Simulation summary

In3SbBi2 (space group P3m1) was studied in PBE (remark: doubtful), where its DOS near EF (about ±0.2 eV) equals 0.072 states/eV per atom. Within PBE, TaN (space group P63/mmc) (on the lattice of HfN) (remark: doubtful) is found to have an average vF of 4.966 10⁵ m/s. Pd3Pt2Ge2Si3 (space group P3m1) was studied in WC, where its DOS near EF (about ±0.2 eV) equals 0.401 states/eV per atom. Within PBE+D3(BJ), AlGaInN3 (space group P3m1) (ε_biax = +1.5% in the (11-20) plane, all other strains zero) is found to have a computed min. direct gap of 1.366 eV. A freestanding sheet of ordered FeS0.5Se0.5 (uniaxial ε = +3% along the shortest lattice translation) was studied in PBEsol (remark: doubtful), where its min. Fe–1NN distance equals 2.126 angstrom. Within PBE, FeMgO3 (space group R-3) (biaxially strained by +4.5% in the (0001) plane) is found to have a V/N of 10.3 Å³/atom. Within SevenNet-l3i5 (machine-learned potential), V2CO (space group R-3m) is found to have a V/N of 10.0 Å³/atom. Within PBE, HfBaO2Cl2 (space group P4mm) is found to have an effective mass of electrons of 0.76 m_0. Within HSE06, ZrS2 (space group P-3m1) (at 3 GPa) is found to have a computed band gap Eg of 1.00 eV. Experiment gives ZrS2 (P-3m1) at ambient pressure a band gap of 1.78 eV (single crystal, optical absorption). Within r2SCAN+D3(BJ), InBiSb2Te6 (space group R3m) is found to have an E_form of -0.23 eV per atom. MnIr (space group C2/m) was studied in PBEsol, where its V/N equals 13.0 Å³/atom. In the lab, MnIr (P4/mmm) shows a volume of 13.53 Å³/atom (diffraction). Within PET-OMAD-S (machine-learned potential), AlGa4ScN6 (space group P3m1) is found to have a lowest zone-center optical phonon frequency (negative if imaginary) of 60.29 cm^-1. Within GFN1-xTB (tight binding), Al4Ga4NP7 (space group Cm) (+1.2% [001]/[010] shear strain) is found to have an elastic strain energy of 0.364 meV per atom and a shear stress of 0.474 GPa. Within PBE, a freestanding sheet of PtTiSTe3 (both in-plane lattice constants changed by +0.75%) (remark: doubtful) is found to have a DOS near EF (about ±0.2 eV) of 0.220 states/eV per atom. ordered Zr0.5Hf0.5Se2 (space group P-4m2) was studied in PW91 (remark: doubtful: it includes the strain energy of another functional's geometry), where its E_form equals -1.07 eV per atom. NiCoRuSi6 (space group P3m1) was studied in PET-OMat-S (machine-learned potential), where its elastic stiffness coefficient c44 equals 47.37 GPa. Within MACE-MPA-0 (machine-learned potential), ZrSn2GeSi2N8 (space group Pm) (-4.5% uniaxial strain along [001]) is found to have an elastic strain energy of 6.678 meV per atom and a σ_uniaxial (tensile > 0) of -2.101 GPa. Within PBEsol, NbW2RuO8 (space group Cmmm) (uniaxial [001] strain of +4.5%) is found to have a V/N of 11.2 Å³/atom. Within PBEsol, SnSiO4 (space group Cmmm) is found to have a bulk modulus B of 243 GPa. Li2PdH4 (space group I4/mmm) (-1.5% biaxial strain in the (001) plane) was studied in PBEsol, where its V/N equals 8.9 Å³/atom. Within PBEsol, CrTiC2 (space group R-3m) (biaxially strained by -0.8% in the (11-20) plane) is found to have a V/N of 8.8 Å³/atom. Within PET-OMAD-S (machine-learned potential), MoHfTi2Si4 (space group Pmm2) (remark: doubtful: it relaxed to a cell whose proportions differ from the given one's by over 8%) is found to have a G_VRH of 51.93 GPa, a polycrystalline Young's modulus (Hill) of 139.2 GPa, a VRH Poisson's ratio of 0.341, a speed of sound (longitudinal, polycrystalline) of 5.711 km/s, an isotropic aggregate VS of 2.807 km/s and a Debye temperature (elastic) of 378.9 K. Within PET-OMat-S (machine-learned potential), Cu3Ba2As2O2 (space group I4/mmm) is found to have an elastic stiffness coefficient c44 of 44.45 GPa, a VRH Poisson's ratio of 0.251, a speed of sound (longitudinal, polycrystalline) of 4.233 km/s, an isotropic aggregate VS of 2.442 km/s and a Debye temperature (elastic) of 303.9 K. cesium tin(IV) iodide (Cs2SnI6) (space group Fm-3m) (uniaxial [001] strain of -2%) was studied in LDA (remark: without LO-TO splitting), where its top zone-centre optical mode equals 164 cm^-1. Within revPBE, Zr2SrBaO6 (space group Imm2) (remark: doubtful) is found to have a harmonic average of the effective mass of holes over crystal directions of 2.551 m_0. Within PBE, bunsenite (nickel oxide) (ε_biax = +1.6% in the (110) plane, all other strains zero) (remark: not the ground state) is found to have a DOS near EF (about ±0.2 eV) of 0.471 states/eV per atom, an average vF of 2.625 10⁵ m/s, a spin polarization near the Fermi level of 11.45 % and a maximum site-projected spin moment of 1.522 Bohr magnetons. In the lab, unstrained NiO (Fm-3m) shows an ordered moment of 1.77 μB (for Ni). hexagonal hafnium diboride (uniaxial [0001] strain of -1.6%) was studied in LDA, where its DOS near EF (about ±0.2 eV) equals 0.101 states/eV per atom, its elastic strain energy equals 3.729 meV per atom and its σ_uniaxial (tensile > 0) equals -7.181 GPa. Within AM05, VTiHfN3 (space group P3m1) (biaxially strained by +0.8% in the (10-10) plane) is found to have a DOS near EF (about ±0.2 eV) of 0.481 states/eV per atom, an elastic strain energy of 2.172 meV per atom and an average in-plane stress (tensile positive) of 4.383 GPa. Pb4Sn2Ta2O13 (space group Imm2) was studied in PBEsol, where its density equals 9.099 g cm⁻³, its mean nearest-neighbour (NN) spacing equals 2.066 angstrom, its cell parameter a equals 7.456 angstrom, its lattice parameter b equals 7.514 angstrom, its c equals 10.66 angstrom and its average Ta-site bond length (6 nearest neighbors) equals 1.979 angstrom. Within PBE, PtAg2F6 (space group P-3m1) (remark: without LO-TO splitting) is found to have a top zone-centre optical mode of 541 cm^-1. W7HfN8 (space group Cmmm) was studied in PBEsol, where its computed band gap Eg equals 0.00 eV. A freestanding sheet of MoW3S7Te (both in-plane lattice constants changed by -2.4%) was studied in PW91 (remark: doubtful), where its E_vac − E_CBM equals 3.54 eV.